Computed values

- W<sub>2</sub>S<sub>3</sub>Se (space group P-6m2), P-6m2-ordered, unlike-pair fraction 15%: r²SCAN+D3(BJ) calculated band gap 1.1 eV
- Nb<sub>2</sub>CuAl (space group Pmmm), -1% biaxial strain parallel to (001): DFT-r2SCAN (remark: without LO-TO splitting) highest zone-center phonon 357 cm-1
- Cs2BrI (space group P4/mmm): DFT-PBEsol lattice constant a 5.268 Å, lattice constant c 7.452 Å, density 3.795 g/cm³, mean distance to the nearest neighbour 3.725 Å
- ZrVN<sub>2</sub> (space group P-6m2), at 7.5 GPa: PET-OMat-S (machine-learned potential) volume 10 Å³/atom
- Na<sub>2</sub>Zn (space group I4/mcm): MACE-MPA-0 (machine-learned potential) (remark: doubtful: it relaxed to a cell whose proportions differ from the given one's by over 8%) elastic constant C44 8.40 GPa
- Bi<sub>3</sub>SbTe<sub>6</sub>, isolated sheet: RPBE electron affinity 4.3 eV
- Sc<sub>3</sub>NiO<sub>6</sub> (space group Cmc2<sub>1</sub>): PBE+U calculated gap between filled and empty bands at the mesh's k-points, which can be wider than the band gap (0 if under 0.1 eV) 1.47 eV
- Nb (space group Im-3m): MEAM (force field) bulk modulus 173 GPa [measured: bulk modulus = 170 GPa]
- Na<sub>2</sub>Ba<sub>2</sub>H<sub>3</sub>F<sub>3</sub> (space group P-4m2), at 6 GPa: GW (G0W0 from PBE) calculated band gap 5.8 eV
- Li<sub>3</sub>MgV<sub>8</sub>O<sub>16</sub> (space group Cm): DFT-r2SCAN largest spin moment on one atom 1.890 μB
- PbWO<sub>5</sub> (space group Pc), at the lattice parameters of SnWO<sub>5</sub>: DFT-PBE mean distance to the nearest neighbour 1.918 Å, mean distance from the Pb site to its 5 nearest neighbours 2.138 Å
- Ca<sub>2</sub>P (space group R-3m), -1% biaxial strain parallel to (0001): r²SCAN+D3(BJ) density of states within about 0.2 eV of the Fermi level 0.483 states/eV per atom, mean Fermi velocity 3.640 10⁵ m/s, energy relative to the unstrained cell 1.768 meV/atom, mean in-plane stress, positive in tension -0.798 GPa
- CuNbO<sub>3</sub> (space group R-3c), +2% biaxial strain parallel to (0001): DFT-PBE (remark: doubtful) strain normal to the (0001) plane -2.305 %
- PbSn<sub>4</sub>Te<sub>5</sub> (space group I4/mmm): PET-OMat-S (machine-learned potential) formation energy -0.3 eV/atom
- Hf<sub>5</sub>Zr<sub>2</sub>C<sub>7</sub> (space group I4/mmm): DFT (LDA) calculated band gap 0.0 eV
- MgCuBi (space group P4/nmm): DFT-PBEsol volume 21 Å³/atom
- CaPbSn<sub>2</sub>O<sub>6</sub> (space group P4/mmm): DFT-PBEsol formation energy -1.8 eV/atom
- Pb<sub>2</sub>HfTiO<sub>6</sub> (space group Fm-3m), +2% biaxial strain parallel to (001): DFT-r2SCAN (remark: doubtful) electron effective mass 0.94 m_e
- MgZn<sub>3</sub>O<sub>4</sub> (space group Cm), uniaxial [001] strain of +0.5%: DFT-PBEsol lattice constant a 11.80 Å, lattice constant b 3.248 Å, lattice constant c 5.637 Å, density 4.973 g/cm³, mean distance to the nearest neighbour 1.970 Å, shortest distance from Mg to its first shell of neighbours 1.960 Å
- SrEuAl<sub>8</sub> (space group Cmmm), -1.5% biaxial strain parallel to (001): PET-OMat-S (machine-learned potential) volume 21 Å³/atom
- GeBi<sub>3</sub>GaSe<sub>7</sub> (space group P3m1): DFT-r2SCAN (remark: doubtful: it includes the strain energy of another functional's geometry) formation energy -0.4 eV/atom
- MgZnO<sub>2</sub> (space group Cm), uniaxial [010] strain of +4.5%: BLYP hole mass (harmonic mean over directions) 1.049 m_e
- K2Au2I3Cl3 (space group Fmm2): SevenNet-0 (machine-learned potential) formation energy -0.9 eV/atom
- B19 TiAu (space group Pmma): DFT-PBE volume 17 Å³/atom [measured: TiAu (Pm-3m): volume = 17.23 Å³/atom (diffraction)]
- NaSb (space group P4/mmm): DFT-PBE (remark: without LO-TO splitting) highest zone-center phonon 184 cm-1
- B<sub>6</sub>N<sub>5</sub>P (space group R3), -2.4% biaxial strain parallel to (0001): HSE06@PBE calculated smallest direct gap 4.788 eV
- FeNi (space group Pm-3m): vdW-DF-cx density of states within about 0.2 eV of the Fermi level 1.607 states/eV per atom, mean Fermi velocity 2.615 10⁵ m/s, spin polarisation near the Fermi level -79.12 %, largest spin moment on one atom 2.789 μB [measured: Fe0.5Ni0.5 (alloy, Fm-3m): ordered moment = 2.6 μB (for Fe, neutron diffraction and magnetometry)]
- AlIn<sub>2</sub>N<sub>3</sub> (space group P-3m1): DFT-PBE shear modulus (Hill average) 105.0 GPa, Young's modulus (Hill average) 264.6 GPa, elastic constant C11 333.9 GPa, elastic constant C12 129.9 GPa, elastic constant C13 83.49 GPa
- Fe<sub>2</sub>Co<sub>4</sub>InAl (space group R-3m), +1.2% biaxial strain parallel to (0001): DFT-PBEsol volume 12 Å³/atom
- Co<sub>4</sub>HfZrSi<sub>4</sub> (space group C2/m), uniaxial [100] strain of +2%: DFT-PBEsol longest distance from Co to its first shell of neighbours 2.236 Å, mean transverse strain -0.520 %
- Sb<sub>2</sub>Se<sub>2</sub>Te, isolated sheet, ε<sub>yy</sub> = +2.25%, other strain components zero, y in-plane and ⊥ shortest lattice vector: DFT-r2SCAN electron affinity 4.8 eV
- GeBiSbTe4, 2D sheet: DFT-PBE ionization potential 5.1 eV